GGA-PBEsol gives ordered Mg0.5Zn0.5O (space group R-3m) (biaxial ε∥ = -1%, (0001) plane) an a of 2.977 Å, a c lattice constant of 14.71 Å, a calculated density of 5.370 g/cm³, a mean distance to the closest neighbouring atom of 2.102 Å, a min. Mg–1NN distance of 2.093 Å and a d_max from Mg to its first coordination shell of 2.093 Å. GGA-PBE gives wurtzite MgO (space group P63mc) (+2.25% biaxial strain in the (0001) plane) an a of 3.386 Å, a c lattice constant of 4.857 Å, a calculated density of 2.775 g/cm³, a mean distance to the closest neighbouring atom of 1.997 Å, a min. O–1NN distance of 1.997 Å and a d_max from O to its first coordination shell of 2.022 Å. In the lab, unstrained MgO (periclase, Fm-3m) shows a density of 3.56 g/cm³. r²SCAN predicts that Ge5C7 (space group Cm) (at a pressure of 6 GPa) has an a of 13.17 Å, a b lattice parameter of 2.843 Å, a c lattice constant of 7.608 Å, a calculated density of 5.318 g/cm³, a mean distance to the closest neighbouring atom of 1.736 Å and a min. C–1NN distance of 1.337 Å. LDA predicts that FeCoNi (space group Imm2) has an a of 2.395 Å, a b lattice parameter of 3.481 Å, a c lattice constant of 7.310 Å, a calculated density of 9.452 g/cm³, a mean distance to the closest neighbouring atom of 2.395 Å and a min. Co–1NN distance of 2.395 Å. GGA-PBEsol gives Fe2PtNi (space group Pmmm) an a of 2.615 Å, a b lattice parameter of 3.612 Å, a c lattice constant of 5.151 Å, a calculated density of 12.47 g/cm³, a mean distance to the closest neighbouring atom of 2.482 Å and a min. Pt–1NN distance of 2.575 Å. GGA-PBE predicts that Sn2GeSiO8 (space group Cmm2) (biaxial ε∥ = -1.5%, (010) plane) has an a of 6.388 Å, a b lattice parameter of 6.537 Å, a c lattice constant of 5.969 Å, a calculated density of 6.211 g/cm³, a mean distance to the closest neighbouring atom of 1.876 Å and a min. Ge–1NN distance of 1.901 Å. GGA-PBE gives Heusler AuCuZn2 (space group Fm-3m) an a of 6.163 Å, a calculated density of 11.10 g/cm³, a mean distance to the closest neighbouring atom of 2.669 Å, a min. Au–1NN distance of 2.669 Å and a d_max from Au to its first coordination shell of 2.669 Å. Experiment gives it a = 6.11 Å (diffraction). GGA-PBE predicts that δ-MoN (space group P6_3mc) (biaxial ε∥ = +1%, (0001) plane) has an a of 5.811 Å, a c lattice constant of 5.628 Å, a calculated density of 8.876 g/cm³, a mean distance to the closest neighbouring atom of 2.153 Å, a min. Mo–1NN distance of 2.139 Å and a d_max from Mo to its first coordination shell of 2.235 Å. In the lab, unstrained MoN (hexagonal) shows a density of 9.18 g/cm³ (theoretical density). In the lab, unstrained MoN (hexagonal, P63mc) shows a = 5.725, c = 5.608 Å (superstructure cell with doubled axes). GGA-PBEsol predicts that Ti4CoIr3Sb4 (space group P-43m) has an a of 6.040 Å, a calculated density of 9.902 g/cm³ and a mean distance to the closest neighbouring atom of 2.572 Å. GGA-PBEsol gives La2AlInGeSi (space group Imm2) an a of 4.307 Å, a b lattice parameter of 4.398 Å, a c lattice constant of 15.04 Å, a calculated density of 6.066 g/cm³, a mean distance to the closest neighbouring atom of 2.723 Å and a min. Al–1NN distance of 2.435 Å. GGA-PBEsol gives beta′-NbRu (+2.4% [110] uniaxial strain) an a of 3.048 Å, a c lattice constant of 3.343 Å, a calculated density of 10.38 g/cm³, a mean distance to the closest neighbouring atom of 2.698 Å, a min. Ru–1NN distance of 2.698 Å and a d_max from Ru to its first coordination shell of 3.343 Å. When unstrained NbRu (P4/mmm) is measured, a = 3, c = 3.38 Å (diffraction). rev-vdW-DF2 gives ordered W0.25Mo0.75Te2 (space group Pmm2) (biaxial ε∥ = -2%, (010) plane) an a of 3.475 Å, a b lattice parameter of 14.31 Å, a c lattice constant of 6.018 Å, a calculated density of 8.281 g/cm³, a mean distance to the closest neighbouring atom of 2.722 Å and a min. Te–1NN distance of 2.721 Å. GGA-PBEsol gives α-MoSi2 an a of 3.189 Å, a c lattice constant of 7.818 Å, a calculated density of 6.356 g/cm³, a mean distance to the closest neighbouring atom of 2.586 Å, a min. Mo–1NN distance of 2.598 Å and a d_max from Mo to its first coordination shell of 2.619 Å. Measurements on it find a = 3.2, c = 7.861 Å (tetragonal CaC2 type) and a density of 6.24 g/cm³ (C11, tetragonal, X-ray). GGA-PBE predicts that Cr3As2Sb (space group Pm) has an a of 8.677 Å, a b lattice parameter of 3.697 Å, a c lattice constant of 13.26 Å and an interaxial angle β in the conventional cell of 102.3 degrees. GGA-PBEsol gives MgHfZr2 (space group Pmm2) (at a pressure of 2 GPa) an a of 3.041 Å, a b lattice parameter of 5.138 Å, a c lattice constant of 5.469 Å, a calculated density of 7.487 g/cm³, a mean distance to the closest neighbouring atom of 3.041 Å and a min. Zr–1NN distance of 3.041 Å. GGA-PBEsol predicts that BaCdAsF (space group P4/nmm) (+1% [001] uniaxial strain) has an a of 4.367 Å, a c lattice constant of 9.505 Å, a calculated density of 6.295 g/cm³, a mean distance to the closest neighbouring atom of 2.700 Å, a min. Ba–1NN distance of 2.633 Å and a d_max from Ba to its first coordination shell of 2.633 Å. Measurements on unstrained BaCdAsF (P4/nmm) find a = 4.401 Å (powder). rev-vdW-DF2 gives Cd2PI (space group P3m1) (biaxial ε∥ = -0.8%, (0001) plane) an a of 4.358 Å, a c lattice constant of 7.670 Å, a calculated density of 5.039 g/cm³, a mean distance to the closest neighbouring atom of 2.614 Å, a min. P–1NN distance of 2.463 Å and a d_max from P to its first coordination shell of 2.522 Å. LDA gives Au2PbSnO4 (space group P-3m1) (remark: doubtful) an a of 3.449 Å, a c lattice constant of 12.49 Å and a mean distance to the closest neighbouring atom of 2.079 Å. GGA-PBEsol gives W2NbMoGe2Si6 (space group Pm) (+1% biaxial strain in the (001) plane) an a of 6.552 Å, a b lattice parameter of 3.267 Å, a c lattice constant of 7.969 Å, a calculated density of 8.473 g/cm³, a mean distance to the closest neighbouring atom of 2.616 Å and a min. W–1NN distance of 2.596 Å. GGA-PBEsol gives SrHf7 (space group Pmm2) (biaxial ε∥ = +0.75%, (001) plane) an a of 3.214 Å, a b lattice parameter of 10.33 Å, a c lattice constant of 5.627 Å, a calculated density of 11.89 g/cm³, a mean distance to the closest neighbouring atom of 3.097 Å and a min. Hf–1NN distance of 3.027 Å. GGA-PBEsol gives cristobalite-type BPO4 (biaxial ε∥ = -1.6%, (001) plane) an a of 4.315 Å, a c lattice constant of 6.733 Å, a calculated density of 2.803 g/cm³, a mean distance to the closest neighbouring atom of 1.477 Å, a min. B–1NN distance of 1.465 Å and a d_max from B to its first coordination shell of 1.465 Å. When unstrained BPO4 (I-4) is measured, the density is 2.81 g/cm³. When unstrained BPO4 (high-cristobalite type, I-4) is measured, a = 4.332, c = 6.64 Å (X-ray diffraction). GGA-PBE predicts that WAs2 (space group C2/m) (+3% uniaxial strain along [100]) has an a of 9.446 Å, a b lattice parameter of 3.331 Å, a c lattice constant of 7.751 Å, a calculated density of 10.47 g/cm³, a mean distance to the closest neighbouring atom of 2.601 Å and a min. As–1NN distance of 2.542 Å. Experiment gives WAs2 (C2/m) a = 9.085, b = 3.318, c = 7.69 Å (powder, X-ray diffraction, on the paper's own axes). GGA-PBE predicts that GaAlNAs (space group R3m) (-0.5% [0001] uniaxial strain) has an a of 3.553 Å, a c lattice constant of 18.16 Å, a calculated density of 4.658 g/cm³, a mean distance to the closest neighbouring atom of 2.108 Å, a min. Ga–1NN distance of 1.992 Å and a d_max from Ga to its first coordination shell of 1.992 Å. GGA-PBEsol predicts that AlSb has an a of 6.157 Å, a calculated density of 4.232 g/cm³, a mean distance to the closest neighbouring atom of 2.666 Å and a minimum nearest-neighbour distance for Al of 2.666 Å. In experiments on it, a = 6.136 Å (sphalerite, 298 K) and the density is 4.28 g/cm³.